{"compound": "Li6Nd3C", "space_group": "I4/mmm", "method": "r2SCAN+rVV10", "remark": "4f moments left out", "net spin moment [Bohr magnetons per atom]": 0.00}
{"compound": "Ir₂TaGdSb₂", "space_group": "I4̄2d", "method": "r²SCAN", "formation energy from the elements [eV per atom]": -0.84}
{"compound": "ThTi2O6", "space_group": "C2/m", "experiment": "volume 12.84 Å³/atom (diffraction)", "method": "PBE", "average volume per atom [Å^3/atom]": 13.1}
{"compound": "Fe₂Cs₆O₅", "space_group": "C2/m", "method": "r²SCAN", "formation energy from the elements [eV per atom]": -1.41}
{"compound": "lutetium oxide (Lu₂O₃)", "space_group": "Pnma", "experiment": "Lu2O3 (cubic, Ia-3): band gap 5.8 eV", "method": "HSE06", "calculated direct gap E_g^dir [eV]": 4.37}
{"compound": "Ni₂CuO₃", "space_group": "Cmcm", "method": "r2SCAN+U", "net spin moment [Bohr magnetons per atom]": 0.00}
{"compound": "CsCaCl3", "space_group": "R-3c", "method": "evGW0 from r2SCAN", "lowest direct quasiparticle bandgap at the evGW₀ level [eV]": 8.94}
{"compound": "Hg2Ge3S7", "space_group": "P2", "method": "r²SCAN", "ρ [g/cc]": 4.43, "energy above the convex hull of competing phases [meV atom⁻¹]": 51, "atomization energy per atom [eV per atom]": 3.06}
{"compound": "PbCaF₄", "space_group": "P4/mmm", "method": "r²SCAN", "ρ [g/cc]": 5.84, "atomization energy per atom [eV per atom]": 4.78}
{"compound": "lutetium oxybromide (LuOBr)", "space_group": "Pnma", "method": "HSE06", "calculated band gap [eV]": 5.54}
{"compound": "SrBaP₂Se₆", "space_group": "P2₁", "method": "r2SCAN+rVV10", "net spin moment [Bohr magnetons per atom]": 0.00}
{"compound": "Cu2B2SeS3", "space_group": "C2", "method": "PBEsol", "αK_T (PBEsol, 300 K) [MPa/K]": 2.76}
{"compound": "half-Heusler yttrium platinum bismuthide", "method": "r²SCAN", "ρ [g/cc]": 10.87, "energy above the convex hull of competing phases [meV atom⁻¹]": -183, "atomization energy per atom [eV per atom]": 5.20, "DOS at E_F [per eV per atom]": 0.012}
{"compound": "FeMn₂Cl₆", "space_group": "P4₂/mnm", "method": "PBE+U", "formation energy from the elements [eV per atom]": -1.49}
{"compound": "NbTaNa₂O₆", "space_group": "R3", "method": "r²SCAN", "ρ [g/cc]": 5.39, "energy above the convex hull of competing phases [meV atom⁻¹]": 16, "atomization energy per atom [eV per atom]": 6.16}
{"compound": "diaspore-type FeOHF", "system": "double counting: following, kelvin: 600", "method": "PBEsol+DMFT at 600 K", "magnetic-ion contribution to the states at the poorer edge of the DMFT gap (0 if there is no gap or a wide band sets it) [%]": 0.0}